First-principles data

When Ag2 Mn1 N2 (P-3m1) is calculated with PW91, the formation energy from the elements is 0.1 eV/atom. When Cd3 Sn1 Te4 (P4/mmm) is calculated with PET-OMAD-S (machine-learned potential), the formation energy from the elements is -0.3 eV/atom. We ran rev-vdW-DF2 on Mo1 Ta1 W6 (R-3m) (remark: doubtful: it includes the strain energy of another functional's geometry) and found that its formation energy from the elements is -0.1 eV/atom. When ordered Si0.25Ge0.75 (C2/m) is calculated with PBE, the formation energy from the elements is 0.0 eV/atom. When Ti2Ga (P63/mmc) is calculated with PET-MAD-S 1.6 (machine-learned potential), the formation energy from the elements is -0.5 eV/atom. Experiment gives it a formation enthalpy of -117 kJ/mol (powder, 298 K, direct synthesis calorimetry). When O4 Si1 Ti1 (I41md) is calculated with LDA (remark: doubtful: it includes the strain energy of another functional's geometry), the formation energy from the elements is -3.1 eV/atom. We ran r²SCAN on cubic Mo4GaSe8 (remark: doubtful: it includes the strain energy of another functional's geometry) and found that its formation energy from the elements is -0.7 eV/atom. When As3 Co1 Ge3 (P21) is calculated with PBE, the formation energy from the elements is -0.1 eV/atom. When TaMoSe4 (P-3m1) is calculated with PBE+D3(BJ), the formation energy from the elements is -0.7 eV/atom. When ordered GaP0.25As0.75 (Amm2) is calculated with PET-MAD-S 1.6 (machine-learned potential), the formation energy from the elements is -0.5 eV/atom. We ran PET-OMat-S (machine-learned potential) on SiSn (Cm) and found that its formation energy from the elements is 0.1 eV/atom. We ran PBEsol on Ge2 O6 Ti1 Zr1 (Pmm2) and found that its formation energy from the elements is -2.3 eV/atom. When Li1 Mo1 Ta2 (Fm-3m) is calculated with PET-OMAD-S (machine-learned potential), the formation energy from the elements is 0.2 eV/atom. We ran SevenNet-l3i5 (machine-learned potential) on Pd3 Rh1 (Pm-3m) and found that its formation energy from the elements is 0.1 eV/atom. When Mg1 O6 Si2 Zn1 (R3) is calculated with MACE-MPA-0 (machine-learned potential), the formation energy from the elements is -2.6 eV/atom. We ran PET-OMat-S (machine-learned potential) on Al4 Cu1 Ir1 (I422) and found that its formation energy from the elements is -0.4 eV/atom. When GeC (Imm2) is calculated with LDA (remark: doubtful: it includes the strain energy of another functional's geometry), the formation energy from the elements is 0.8 eV/atom. We ran rev-vdW-DF2 on As2 F2 Sb1 V1 (P-6m2) and found that its formation energy from the elements is -0.7 eV/atom. We ran LDA on Br2 Cs3 H1 (P-6m2) and found that its formation energy from the elements is -1.6 eV/atom. We ran PBE+D3 on Zn2GeSiN4 (Pc) (remark: doubtful: it includes the strain energy of another functional's geometry) and found that its formation energy from the elements is -0.6 eV/atom. When Al2 O6 Pb1 Zr1 (R32) is calculated with SCAN, the formation energy from the elements is -2.9 eV/atom. We ran LAK on PbCd2Te3 (P3m1) and found that its formation energy from the elements is -0.5 eV/atom. When Al3Co (Pm-3m) is calculated with r²SCAN (remark: doubtful: it includes the strain energy of another functional's geometry), the formation energy from the elements is -0.2 eV/atom. Experimentally, Al3Co (phase not stated) has a formation enthalpy of -36.4 kcal/mol (298 K). We ran r²SCAN on C6 Nb3 Si2 Zr1 (P3m1) and found that its formation energy from the elements is -0.1 eV/atom.